Calculated properties

Task: estimate the LDA result for W5Mo3 [R32].
Answer: volume 16 Å³ per atom

Task: estimate the r²SCAN result for CNNb2 [Imma].
Answer: volume 11 Å³ per atom

Task: estimate the LDA result for TaNb3C2N2 [Cm].
Answer: volume 12 Å³ per atom

Task: estimate the GFN1-xTB (tight binding) result for CSi [Imm2].
Answer: volume 13 Å³ per atom
As measured, CSi (R3m) has a volume of 10.33 Å³/atom (diffraction).

Task: estimate the PET-OMat-S (machine-learned potential) result for SrSi6N8 [Imm2].
Answer: volume 12 Å³ per atom
When it is measured, the volume is 11.64 Å³/atom (diffraction).

Q: What does GGA-PBE give for fluorite-type Al2Cu (+0.5% biaxial strain in the (111) plane)?
A: The volume is 16 Å³ per atom.
In the lab, unstrained Al2Cu (I4/mcm) shows a volume of 14.96 Å³/atom (diffraction).

Task: estimate the GGA-PBEsol result for ordered Mg0.5Zn0.5O [Cm] (+1% biaxial strain in the (100) plane).
Answer: volume 12 Å³ per atom

Q: What does r²SCAN+D3(BJ) give for ordered NaBr0.25Cl0.75 [Pm-3m]?
A: The volume is 22 Å³ per atom.

Q: What does PET-OMat-S+D3(BJ) (machine-learned potential) give for W3MoSe8 [P-6m2] (+1% biaxial strain in the (0001) plane)?
A: The volume is 20 Å³ per atom.

Task: estimate the GGA-PBE result for CoCu4NiSn2 [Amm2] (+2.4% uniaxial strain along [001]).
Answer: volume 14 Å³ per atom

Task: estimate the SevenNet-l3i5 (machine-learned potential) result for CrN2Ti [P4/mmm].
Answer: volume 9 Å³ per atom

Q: What does rVV10 give for orthorhombic PdSe2?
A: The volume is 21 Å³ per atom.
Experimentally, it has a volume of 21.20 Å³/atom (diffraction).

Task: estimate the MACE-MPA-0 (machine-learned potential) result for antiperovskite Fe3NNi (-0.75% uniaxial strain along [110]).
Answer: volume 10 Å³ per atom

Task: estimate the SevenNet-l3i5 (machine-learned potential) result for O7Sc2SiTi [Cm].
Answer: volume 13 Å³ per atom

Q: What does GGA-PBEsol give for Na6Sn2Zn [C2/m]?
A: The volume is 28 Å³ per atom.
Experiment gives Na6Sn2Zn (C2/m) a volume of 28.26 Å³/atom (293 K, diffraction).

Q: What does LDA give for ordered Ga0.5In0.5Sb [P3m1] (+2% biaxial strain in the (0001) plane)?
A: The volume is 32 Å³ per atom.

Q: What does GGA-PBEsol give for Al3Ga2InN6 [Cm]?
A: The volume is 11 Å³ per atom.

Task: estimate the LDA result for ordered WSe0.5Te1.5 [P3m1].
Answer: volume 23 Å³ per atom

Q: What does GGA-PBEsol give for YMnAl [P4/nmm]?
A: The volume is 20 Å³ per atom.

Task: estimate the rev-vdW-DF2 result for As2Sb2Se3Te3 [Cm].
Answer: volume 28 Å³ per atom

Q: What does GGA-PBE give for Hf2O8SiZr [Cm] (at 5 GPa)?
A: The volume is 12 Å³ per atom.

Q: What does GGA-PBE give for ordered Sc1.5Al0.5YN3 [P3m1]?
A: The volume is 15 Å³ per atom.

Q: What does GGA-PBEsol give for Cu3O4Sn [P3m1]?
A: The volume is 12 Å³ per atom.

Task: estimate the GGA-PBE result for MoPd6Zr [Pmm2].
Answer: volume 16 Å³ per atom

Task: estimate the LDA result for ZnSiAs2 [P3m1].
Answer: volume 21 Å³ per atom

Q: What does r²SCAN give for O3TiZn [Pna21]?
A: The volume is 10 Å³ per atom.

Q: What does LDA give for WZ AlAs (+1.5% uniaxial strain along [1-100])?
A: The volume is 23 Å³ per atom.
In experiments on unstrained AlAs (F-43m), the volume is 22.67 Å³/atom (diffraction).

Task: estimate the PBEsol+D3(BJ) result for BiClTe [P63mc].
Answer: volume 30 Å³ per atom

Task: estimate the MACE-MPA-0 (machine-learned potential) result for Co2In9K [P6/mmm] (-3% biaxial strain in the (10-10) plane).
Answer: volume 24 Å³ per atom
When unstrained Co2In9K (P6/mmm) is measured, the volume is 23.63 Å³/atom (293 K, diffraction).

Task: estimate the PET-OMAD-S (machine-learned potential) result for KNbO3 [P4mm] (-0.75% uniaxial strain along [110]).
Answer: volume 13 Å³ per atom
When unstrained KNbO3 (P4mm) is measured, the volume is 12.98 Å³/atom (diffraction).

Task: estimate the non-SCC DFTB (tight binding) result for orthorhombic tridymite (O2Si) [C2221] (+3% uniaxial strain along [010]).
Answer: volume 14 Å³ per atom
In experiments on unstrained O2Si (C2221), the volume is 15.08 Å³/atom (diffraction).

Task: estimate the GGA-PBEsol result for CaCN2 [R-3m].
Answer: volume 14 Å³ per atom
In the lab, CaCN2 (R-3m) shows a volume of 14.54 Å³/atom (diffraction).